YMg16Si7O31F in R3m was studied in r2SCAN0, where its net moment equals 0.00 μB per atom.

Cu3Si2 in R-3m was studied in r2SCAN, where its density equals 6.72 g/cm³, its energy above competing phases equals 187 meV/atom, its cohesive energy equals 4.08 eV/atom and its states at Fermi level equals 0.26 per eV per atom.

Within r2SCAN, Ba3Ca4H12BrCl in P-6 is found to have a shear modulus of 22 GPa and a Young's modulus of 57 GPa.

Heusler Ru2HfAl was studied in r2SCAN, where its shear modulus equals 88 GPa and its Young's modulus equals 231 GPa.

Within r2SCAN, K5Ba3Bi4Hf4O24 in P-43m is found to have a calculated band gap of 0.00 eV.

Within r2SCAN+rVV10, the (011) surface of NiIn8Se6 in Pnnm (no spin) is found to have a surface energy of 0.52 J/m².

Within r2SCAN, Nd2Ni2In in Immm is found to have an energy of formation of -0.42 eV per atom.

Within r2SCAN, Co2NiPt4Au2 in C2/m is found to have an energy of formation of 0.02 eV per atom.

Within HSE06, SrZn4Se5 in P2_13 is found to have a calculated least direct gap of 2.47 eV.

Within HSE06, Ba2InAs2F in P42/mcm is found to have a calculated least direct gap of 1.98 eV and a calculated band gap with spin-orbit coupling of 1.87 eV.

Within r2SCAN, the (0 1 0) Ni12In6TaTe12 surface in P2_1 (remark: on the TaTe3 side of (010), C next to Ta, H to Ni and Ta) is found to have a barrier to splitting gaseous CH4 in r2SCAN of 1.11 eV, an energy of CH4's fragments side by side in r2SCAN of 0.12 eV and a transition-state energy for splitting CH4 in r2SCAN of 1.11 eV.

A neutral vacant C site in HfNb2C2 in R-3m was studied in r2SCAN, where its change of the net moment by a vacancy equals 0.00 μB.

Within r2SCAN+rVV10, Os2WAl in Fm-3m (no spin) is found to have an energy of formation of -0.17 eV per atom.

Ba2N in R-3m was studied in optB86b-vdW, where its energy of formation equals -0.60 eV per atom.

Within r2SCAN, the (100) surface of Zr6Pd7Sn10 in C222 is found to have a work function of 4.84 eV.

LiCoNi in P-3m1 was studied in r2SCAN, where its density equals 5.96 g/cm³, its energy above competing phases equals 101 meV/atom, its cohesive energy equals 3.57 eV/atom and its states at Fermi level equals 0.80 per eV per atom.

Ga3SbO6F2 in P-31c was studied in rev-vdW-DF2, where its volume equals 13.4 Å³ per atom.

the (0 1 0) MoGaB surface in Cmcm (slab: large) was studied in r2SCAN, where its adsorption energy of C by r2SCAN equals 2.60 eV, its adsorption energy of O by r2SCAN equals -0.11 eV and its adsorption energy of C less that of O by r2SCAN equals 2.71 eV.

LiNdTi2O6 in Pmc2_1 was studied in r2SCAN (remark: 4f moments left out), where its net moment equals 0.00 μB per atom.

SmBO3 in Pnma was studied in r2SCAN, where its energy of formation equals -3.32 eV per atom.

MgPa2O6 in P-31m was studied in HSE06, where its calculated least direct gap equals 5.11 eV, its calculated band gap with spin-orbit coupling equals 4.65 eV, its density equals 7.52 g/cm³ and its energy above competing phases equals 243 meV/atom.

Within r2SCAN+rVV10, bcc cesium is found to have a volume of 117.1 Å³ per atom. Experimentally, it has a volume of 111.66 Å³/atom (78 K, diffraction).

NaSr3SiS3 in Pban was studied in HSE06, where its calculated least direct gap equals 1.76 eV and its calculated band gap with spin-orbit coupling equals 1.53 eV.

Mg2Ta2W4Ru3 in I4/mmm was studied in r2SCAN, where its calculated band gap equals 0.00 eV.

Li2TlZn4GaS8 in P-42m was studied in r2SCAN+rVV10, where its net moment equals 0.00 μB per atom.

LaCdON in R-3m was studied in r2SCAN, where its net moment equals 0.00 μB per atom.

Within HSE06 with spin-orbit coupling, Cs2PbS3 in C2/m is found to have an excess of the least direct gap over the band gap by HSE06 with spin-orbit coupling of 0.00 eV and a narrowing of HSE06's band gap by spin-orbit coupling of -0.01 eV.

The (201) surface of CoAsS in P213 (no spin) was studied in r2SCAN+rVV10, where its surface energy equals 1.85 J/m².

Within r2SCAN, the (1 1 1) Bi13O20 surface in P23 (remark: may be polar) is found to have a surface energy of 0.50 J/m².

the (0 0 1) BaZrIr4Al3 surface in P4/mmm was studied in r2SCAN, where its surface energy equals 1.02 J/m².

Within r2SCAN, Mg4Co2Rh5As3P3 in P4/mmm is found to have an energy of formation of -0.67 eV per atom.

Within r2SCAN, MgV2B6 in R-3m is found to have a bulk modulus of 244 GPa.